According to r²SCAN, tetragonal Pd2Ag2Zn [I4/mmm] has a formation energy of -0.31 eV/atom.

According to r²SCAN, rhombohedral LaCoH6 [R-3m] ((0001) plane strained biaxially by -0.5%) has a static dielectric constant of 24.6.

At the SevenNet-l3i5 (machine-learned potential) level, orthorhombic VPd3Au2 [Cmmm] (lattice parameters set to TiPd3Au2 values) shows a lowest optical phonon at the zone centre (negative if imaginary) of 61.98 cm⁻¹.

According to r²SCAN, trigonal La6Cu2SiGeSe14 [P3] (-1.2% uniaxial strain parallel to [1-100]) has a lowest optical phonon at the zone centre (negative if imaginary) of 42.16 cm⁻¹.

According to HSE06, trigonal CsKPbF6 [P3m1] has a formation energy of -2.47 eV/atom.

According to HSE06, cubic Sc6TaSbO2 [Fm-3m] has a formation energy of -1.33 eV/atom.

At the PBEsol+DMFT level, orthorhombic La2Co4Ge3As [Amm2] shows a largest lasting moment of a d shell in the paramagnet of 0.463 μB, a largest instantaneous moment of a d shell of 1.455 μB and a mass enhancement of the quasiparticles of 1.801.

At the MACE-MPA-0 (machine-learned potential) level, hexagonal Mg3RuNi2In3 [P-62m] shows an elastic constant C44 of 24.79 GPa, a Poisson's ratio (Hill average) of 0.336, a longitudinal speed of sound in a polycrystal of 4.003 km/s, a transverse speed of sound in a polycrystal of 1.991 km/s and an elastic Debye temperature of 254.7 K.

According to r²SCAN, orthorhombic Ag2In [Cmcm] has a volume of 18.9 Å³/atom.

At the rev-vdW-DF2 level, rhombohedral SrTl2O2 [R-3m] (remark: without LO-TO splitting) shows a highest zone-center phonon of 409 cm-1.

At the r²SCAN level, orthorhombic Mo3Ag [Immm] shows a lattice constant a of 3.316 Å, a lattice constant b of 4.430 Å, a lattice constant c of 8.715 Å, a density of 10.27 g/cm³ and a mean distance to the nearest neighbour of 2.656 Å.

At the r2SCAN+D4 level, monoclinic Cs2Ac2SeS3 [Pm] (-0.8% uniaxial strain parallel to [100]) shows a calculated band gap of 2.90 eV.

At the SG4 level, KLi5Bi2 [P3m1] (remark: without LO-TO splitting) shows a highest zone-center phonon of 420 cm-1.

According to r²SCAN, rhombohedral Hf2C [R-3m] has a lattice constant a of 3.282 Å, a lattice constant c of 15.70 Å, a density of 12.55 g/cm³ and a mean distance to the nearest neighbour of 2.262 Å.

According to PET-OMAD-S (machine-learned potential), Pt3Ru3GeSi2 [P-62m] has a bulk modulus of 241 GPa.

According to PBEsol, tetragonal In2NiCu [P4/mmm] has a bulk modulus of 116 GPa.

At the HSE06 level, LaSi2 [P63mc] shows a density of states within about 0.2 eV of the Fermi level of 0.431 states/eV per atom.

As measured, unstrained ZnSe (cubic, F-43m) has a static permittivity of 9.1 (300 K). At the r²SCAN level, zinc-blende ZnSe [F-43m] (+2.25% uniaxial strain along [110]) shows a static dielectric constant of 9.6.

At the rigid-ion Morse (force field) level, monoclinic BaSr3Ca2O6 [C2/m] shows a bulk modulus of 80 GPa.

At the LAK level, cubic In4BiSb3 [P-43m] (+0.8% uniaxial strain parallel to [001]) shows a calculated band gap of 0.00 eV.

According to r²SCAN, In2Al5Sb7 [R3m] has a calculated band gap of 1.16 eV.

At the LDA level, tetragonal CsCaH2F [P4/mmm] shows a mean electronic relative permittivity of 3.209, a long-wavelength refractive index (mean over directions) of 1.791 and a birefringence (extraordinary less ordinary index) of -0.016.

At the r2SCAN+D3(BJ) level, monoclinic PdNb2S4Se2 [C2/m] (-1% uniaxial strain parallel to [010]) shows a density of states within about 0.2 eV of the Fermi level of 0.155 states/eV per atom, an energy relative to the unstrained cell of 0.972 meV/atom and a uniaxial stress, positive in tension of -1.642 GPa.

According to HSE06, trigonal BaTaBiO6 [P312] has an elastic constant C33 of 85.91 GPa, an elastic constant C44 of 28.02 GPa, a Poisson's ratio (Hill average) of 0.319, a longitudinal speed of sound in a polycrystal of 4.332 km/s, a transverse speed of sound in a polycrystal of 2.234 km/s and an elastic Debye temperature of 292.1 K.

According to HSE06, monoclinic CuAg2C3N3S3 [Cm] (under biaxial strain of +3.6% in the (001) plane, other dimensions fixed) has a calculated smallest direct gap of 3.505 eV, an energy relative to the unstrained cell of 7.762 meV/atom and a mean in-plane stress, positive in tension of 1.451 GPa.

According to Hartree-Fock, trigonal Ba3Mg2Cu2As4 [P-3m1] has a calculated band gap of 5.93 eV.

At the r²SCAN level, cubic YAg4In [F-43m] shows a lattice constant a of 7.829 Å, a density of 8.793 g/cm³ and a mean distance to the nearest neighbour of 2.927 Å.

At the r²SCAN level, LT-ZrMo2O8 (-1% uniaxial strain parallel to [010]) shows a lowest optical phonon at the zone centre (negative if imaginary) of 29.54 cm⁻¹, a mean electronic relative permittivity of 3.475 and a long-wavelength refractive index (mean over directions) of 1.864.

As measured, HfS3 (monoclinic ZrSe3-type, P21/m) has a smallest direct gap of 2.3 eV (nanostructure, UV-vis-NIR absorption). At the HSE06+D3(BJ) level, monoclinic HfS3 [P21/m] shows a calculated smallest direct gap of 1.997 eV.

According to r²SCAN, triclinic Mg4Cd2TeSe5 [P1] (-2% uniaxial strain parallel to [001]) has a static dielectric constant of 7.8.

At the r²SCAN level, tetragonal MgCd2Hg2Se5 [I-4m2] (-2.4% uniaxial strain parallel to [110]) (remark: without LO-TO splitting) shows a highest zone-center phonon of 298 cm-1.

Experiment gives LaCo2As2 (I4/mmm) a volume of 17.21 Å³/atom (298 K, diffraction). According to PBEsol, orthorhombic LaCo2As2 [Fmmm] has a volume of 16.6 Å³/atom.